Simulation summary

PBEsol run on Te (R-3) (remark: doubtful: two programs disagree under PBEsol) finished: mean atomic volume = 32.9 Å3/atom [lab value: Te (P3121): volume = 33.94 Å³/atom (diffraction)]
rVV10 run on Al2S3 (C2/m), -3% (001) biaxial strain finished: mean atomic volume = 21.7 Å3/atom
r2SCAN run on Zn2MgSeTe2 (P3m1), ε_[0001] = +1.2%, uniaxial finished: mean atomic volume = 28.2 Å3/atom
PBEsol run on Au2Na4PSb (Amm2) finished: mean atomic volume = 23.2 Å3/atom